Computed values

PBE+D3(BJ) predicts that WVS2Se2 (P-3m1) has an atomic volume of 18 Å³ per atom.

WC predicts that vacancy-ordered double perovskite Cs2PdI6 (-1% strain applied along the [110] axis) has a theoretical band gap Eg of 0.0 eV.

As measured, unstrained CoSi (P213) has a highest zone-centre phonon of 420 cm⁻¹ (single crystal, infrared reflectivity). DFT (PBE) predicts that B20 CoSi (P213) (+0.5% (111) biaxial strain) (remark: without LO-TO splitting) has a top zone-centre optical mode of 422 cm-1.

PET-MAD-S 1.6+D3(BJ) (machine-learned potential) predicts that WMo3S5Se3 (Cm) (-0.75% (100) biaxial strain) has an atomic volume of 19 Å³ per atom.

r2SCAN meta-GGA predicts that intermetallic Ti3Rh5 (Pbam) (strained +3.38% in shear between [100] and [001]) has a density of states within about 0.4 eV of the Fermi energy of 0.484 states/eV per atom, an energy relative to the unstrained structure of 5.250 meV per atom and a shear stress of 3.432 GPa.

When unstrained SrTiO3 (Pm-3m) is measured, the refractive index is 2.409 (single crystal, at 589 nm, Verneuil boule). When unstrained SrTiO3 (perovskite, Pm-3m) is measured, the electronic permittivity is 5.2. When unstrained SrTiO3 (phase not stated) is measured, the size of the birefringence is 0.0024 (single crystal, fully 18O-substituted, approximate low-temperature maximum, under 1.40 kV/cm along [110], rotating analyzer). DFT (PBE) gives antiferrodistortive SrTiO3 ((001) plane strained biaxially by -3.6%, remaining dimensions unchanged) a lowest optical-branch frequency at the BZ center (negative for an imaginary mode) of -90.05 cm-1, a mean electronic dielectric constant ε∞ of 6.244, a mean long-wavelength refractive index of 2.499 and an extraordinary minus ordinary refractive index of -0.019.

MACE-MPA-0 (machine-learned potential) predicts that Zr4WC5 (R-3m) has an atomic volume of 13 Å³ per atom.

r2SCAN meta-GGA predicts that the nickel hafnium oxide NiHfO3 (R-3) (remark: doubtful) has an electron effective mass of 2.69 m0.

GLLB-SC predicts that ordered Mo0.5W0.5O3 (P4mm) (-1.2% strain applied along the [110] axis) (remark: doubtful: the cells may differ in a second way, such as a distortion that only some of them made, so their differences needn't come from the stated change) has a reciprocal of the direction-averaged inverse hole effective mass of 2.089 m0.

DFT-LDA gives Pb3CGe2 (P3m1) a density of states within about 0.2 eV of the Fermi energy of 0.221 states/eV per atom.

r2SCAN meta-GGA predicts that D03-ordered Fe3Al (remark: doubtful; without LO-TO splitting) has a top zone-centre optical mode of 357 cm-1.

HSE06@PBE gives Mg3ZnO4 (Pm-3m) (+1.6% biaxial strain in the (001) plane, other dimensions held) a theoretical direct gap Eg,dir of 4.563 eV.